InGaN2 (I-42d, no. 122) | r2SCAN meta-GGA | bulk modulus B: 166 GPa
MnP-type nickel monosilicide | GGA-PBEsol | bulk modulus B: 185 GPa; vs expt.: bulk modulus 165 GPa (powder, 300 K, synchrotron X-ray diffraction in a diamond anvil cell)
ZnBe4Te5 (I-4, no. 82) | HSE06 hybrid DFT | calculated band gap: 2.8 eV
Nb24O25 (Pm-3m, no. 221) | r2SCAN meta-GGA | crystal density: 7.21 g/cc | signed distance to the hull of all other phases (positive above): 25 meV/atom | energy of cohesion: 6.83 eV per atom | N(EF): 0.35 per eV per atom
Sb7Te (P3m1, no. 156) | r2SCAN+rVV10 | formation energy per atom: 0.1 eV per atom
yttrium hydride oxide (Pnma, no. 62) | r2SCAN meta-GGA | crystal density: 4.69 g/cc | signed distance to the hull of all other phases (positive above): -29 meV/atom | energy of cohesion: 5.60 eV per atom
AsP3 (P2_1/m, no. 11) | r2SCAN+rVV10 | atomic volume: 21 Å^3/atom
SmTa26C27 (P-3m1, no. 164) | r2SCAN meta-GGA | formation energy per atom: -0.7 eV per atom
Na2PdPtIn (P2/m), (001) surface | RPBE | DFT-RPBE adsorption energy Ead of molecularly adsorbed CO2: -1.02 eV
Ca6Ga2As2Se5 (R-3m, no. 166), neutral vacancy on the Se sublattice, Se-rich chemical potentials | r2SCAN+rVV10 | energy of formation: 5.1 eV
Mg24HgZn7O32 (Pm-3m, no. 221) | r2SCAN meta-GGA | formation energy per atom: -2.6 eV per atom
TlPbY15Ni15O56 (C2/m, no. 12) | r2SCAN+U | crystal density: 6.09 g/cc